O₆Si₂Ti in Fdd2; HSE; computed direct gap E_g^dir 6.35 eV
AsCdRb in P4/nmm; r²SCAN+rVV10; mean atomic volume 29 Å³/atom
MnNTi₃ in Pm3̄m; r²SCAN; mean atomic volume 14 Å³/atom
SrGeTeO6 in P312; GGA-PBE; density 5.06 g/cm³; E_coh 4.72 eV/atom
AgKS in P4/nmm; HSEsol; magnetic moment per atom 0.0 μB per atom
AuTe₂Tl in P4/mbm; r²SCAN+rVV10; magnetic moment per atom 0.0 μB per atom
RhVO4 in Cmm2; HSE; computed direct gap E_g^dir 1.19 eV
AuCd₂H₂Ru in P4/mmm; r²SCAN; bulk modulus B 127 GPa
cubic perovskite HfO₃Sr; HSE; computed direct gap E_g^dir 5.65 eV; density 7.46 g/cm³; energy above the convex hull of competing phases 40 meV per atom [measured: HfO3Sr (Pnma): band gap 6.1 eV (film, spectroscopic ellipsometry); HfO3Sr (orthorhombic perovskite, Pnma): density 7.6 g/cm³]
TlSe-type InGaTe2 in I4/mcm; rev-vdW-DF2; density 6.10 g/cm³; energy above the convex hull of competing phases 17 meV per atom; N(E_F) 0.09 per eV per atom
CuKS₃Zr in Cmcm; r²SCAN; bulk modulus B 44 GPa
Nb₃Sn₂ in R3̄m; r²SCAN; magnetic moment per atom 0.0 μB per atom
Cs2Se3 in Cmc21; GW (G₀W₀@r²SCAN); computed bandgap energy 2.3 eV
B2 ClRb; HSE; computed bandgap energy 6.2 eV [measured: ClRb (rocksalt, Fm-3m): band gap 8.2 eV (80 K, direct, Γ15(3/2)-Γ1 interband threshold, optical absorption)]
Ag₄O₄Si in P4₂/n; DD-r²SCANH with spin-orbit coupling; difference between the lowest direct and fundamental band gaps (E_dir − E_g) in DD-r2SCANH 0.50 eV
NiO₂ in Pnnm; r²SCAN+U; mean atomic volume 9 Å³/atom
ScRu2Be in Fm-3m; r²SCAN; enthalpy of formation -0.2 eV/atom
As₂CsF₇ in Fmm2; r²SCAN; mean atomic volume 19 Å³/atom
Sr9FeO10 in R-3m; r²SCAN+U (remark: the magnetic order is undecided); highest magnetic moment on any atom 3.61 μB; spontaneous magnetization 0.14 T; energy gain of the FM state over the most stable alternative spin configuration 0.0 meV per magnetic atom
Ti2VC3 in I4/mmm; GGA-PBE; mean atomic volume 10 Å³/atom
BrF in Cmc21; HSE; computed bandgap energy 2.8 eV
cubic CaMnO₃; r²SCAN linear response, Monte Carlo; antiferromagnetic ordering temperature T_N from linear-response exchange parameters 199 K [measured: CaMnO3 (Pnma): Néel temperature 125 K]
C₅TiW₄ in R3̄m; r²SCAN; bulk modulus B 371 GPa
TiFe2Co in F-43m; GGA-PBE; mean atomic volume 12 Å³/atom